First-principles data

r²SCAN+rVV10 gives MnAl2TiO6 (space group R3) (remark: not the ground state) a volume of 9.4 Å³ per atom.

r2SCAN predicts that MnFe6Al5 (space group Cmmm) has a net spin moment of 0.99 μB/atom.

HSE06 predicts that CdHfF6 (space group R-3) has a calculated band gap of 8.06 eV.

PBEsol gives monoclinic WO3 (space group P21/c) (+0.5% biaxial strain in the (010) plane) an a of 7.681 angstrom, a unit-cell edge length b of 7.494 angstrom, a cell parameter along the c axis of 10.84 angstrom, a density of 6.973 g/cc, an average nearest-neighbour interatomic distance of 1.798 angstrom and a minimum distance from W to its nearest neighbors of 1.783 angstrom. Experiment gives WO3 (monoclinic, P21/c) a = 7.297, b = 7.528, c = 7.68 Å (powder, P21/n setting, XRD Rietveld refinement, on the paper's own axes). Experiment gives unstrained WO3 (monoclinic, P21/c) a density of 7.2 g/cm³.

MACE-MPA-0 (machine-learned potential) gives Tl2CdTiS4 (space group I-42m) a formation energy from the elements of -0.76 eV/atom.

PBEsol gives Zr4InSiC2 (space group P-6m2) a mean density of states in a window of roughly ±0.2 eV centred on EF of 0.362 states/eV per atom.

LDA gives BaS (space group Pm-3m) (at 1.5 GPa) a calculated band gap of 1.32 eV. In the lab, BaS (rock salt, Fm-3m) at ambient pressure shows a band gap of 3.8 eV (indirect).

r2SCAN predicts that Sr2Mg2SiGe (space group Pmc2_1) has a density of 3.519 g/cc, an average nearest-neighbour interatomic distance of 2.945 angstrom, an a of 4.609 angstrom, a cell parameter along the c axis of 7.827 angstrom and a mean bond length between the Sr site and its 16 nearest neighbours of 3.599 angstrom.

PBEsol predicts that CuHg2InS4 (space group Cm) has a volume of 23.0 Å³ per atom.

LDA predicts that Sc2Se3 (space group Fddd) (+3% uniaxial strain along [001], other dimensions held) has a calculated smallest valence-to-conduction band gap at the same k-point of 0.536 eV. Experiment gives unstrained Sc2Se3 (Fddd) a band gap of 2.13 eV.

TPSS predicts that Hf2Mo2TiO10 (space group R3m) has a net spin moment of 0.27 μB/atom.

MACE-MPA-0 (machine-learned potential) predicts that SrYMg4Pt2 (space group Amm2) has a VRH shear modulus G of 26.84 GPa, a Hill Young's modulus EH of 69.05 GPa, a νH of 0.286, a polycrystalline longitudinal sound velocity of 3.891 km/s, a polycrystalline transverse sound velocity of 2.129 km/s and a Debye temperature from elastic wave velocities of 247.6 K.

r²SCAN+rVV10 gives TaO2 (space group P-3m1) a mean density of states in a window of roughly ±0.2 eV centred on EF of 0.700 states/eV per atom and a Fermi velocity averaged over the Fermi surface of 3.123 10⁵ m/s.

r²SCAN+D4 predicts that C6H5ClN2 (space group P-1) (remark: doubtful) has an effective mass of electrons of 8.27 m_0.

SCAN predicts that Al3B2P5 (space group I-4m2) has a volume of 16.6 Å³ per atom.

PBEsol gives Tl2CuNiCl6 (space group P-3m1) (remark: doubtful) a formation energy from the elements of -0.75 eV/atom.